First-principles data

chalcopyrite CuGaS₂
functional: r²SCANh
computed E_g: 2.0 eV
experimental value: band gap 2.48 eV (chalcopyrite, polycrystal, 300 K, direct, photoacoustic spectroscopy)

marcasite-type RuSb₂
functional: HSEsol
computed E_g: 0.5 eV
experimental value: band gap 0.29 eV (orthorhombic marcasite-type, single crystal, electrical resistivity)

Ag₃VO₄ [No. 15], r2SCAN-optimized structure
functional: HISS
computed E_g: 2.6 eV

Sr2CdGe2OS6 [P-421m], on the r2SCAN structure
functional: DFT-HSE06
computed E_g: 3.6 eV
experimental value: band gap 3.13 eV (tetragonal)